monoclinic Br3F [Cm] / DFT-HSE06 / computed band-gap energy: 2.96 eV
monoclinic O5Sr2U [P2_1/c] / DFT-r2SCAN / computed band-gap energy: 2.44 eV
BaCu2S2 [P-3m1] / DFT-HSE06 / computed band-gap energy: 1.79 eV [measured: BaCu2S2 (α, Pnma): band gap = 2.3 eV]
tetragonal ClTh [P4/nmm] / DFT-r2SCAN / computed band-gap energy: 0.00 eV
cubic Br6In2Zr [Fm-3m] / DFT-r2SCAN / computed band-gap energy: 2.87 eV
orthorhombic K2P3 [Fmmm] / GW (G0W0@r2SCAN) / computed band-gap energy: 1.94 eV
orthorhombic AsBaPZn [Imm2] / DFT-HSE06 / computed band-gap energy: 0.38 eV
rhombohedral HfN4ScTi2 [R3m] / DFT-r2SCAN / computed band-gap energy: 0.00 eV
orthorhombic BeI4Na2 [Pnma] / DFT-HSE06 / computed band-gap energy: 5.11 eV
monoclinic CuLi2O4Ta [P2/c] / DFT-HSE06 / computed band-gap energy: 3.45 eV
monoclinic KMoO4Rb [C2/m] / DFT-HSE06 / computed band-gap energy: 5.93 eV
DyCuOSe [P4/nmm] / DFT-HSE06 (remark: 4f levels left out) / computed band-gap energy: 2.50 eV
orthorhombic AgGe2P3 [Imm2] / HSE06+D3 / computed band-gap energy: 0.23 eV
cubic Cl2Pb [Fm-3m] / an optimally tuned hybrid with spin-orbit coupling / computed band-gap energy: 4.50 eV [measured: Cl2Pb (orthorhombic, Pnma): band gap = 4.88 eV (298 K)]
SrMgZn4P4 [P21/m] / DFT-r2SCAN / computed band-gap energy: 1.04 eV
triclinic F2OP2Si [P1] / r2SCAN+rVV10 / computed band-gap energy: 0.69 eV
monoclinic ordered W0.5Mo0.5O3 [Pm] / r2SCAN+D4 / computed band-gap energy: 1.89 eV
brucite Mg(OH)2 [P-3m1] / DD-RSH-CAM / computed band-gap energy: 9.29 eV
rhombohedral B12Br9H3K2 [R3] / DFT-HSE06 / computed band-gap energy: 4.93 eV
orthorhombic ordered SbSBr0.5Cl0.5 [Pmc2_1] / HSE06+D3 / computed band-gap energy: 2.28 eV
beta-Cd3O6Te / DD-r2SCANH with spin-orbit coupling / computed band-gap energy: 3.50 eV
tetragonal HPd2Th [I4/mmm] / r2SCAN+rVV10 / computed band-gap energy: 0.00 eV
orthorhombic AgCuS [Cmcm] / DFT-HSE06 / computed band-gap energy: 1.21 eV [measured: AgCuS (room-temperature orthorhombic (beta), Cmc21): band gap = 0.9 eV (optical diffuse reflectance)]
rhombohedral ordered Ga0.5Al0.5Se [R3m] / DFT-HSE06 / computed band-gap energy: 1.85 eV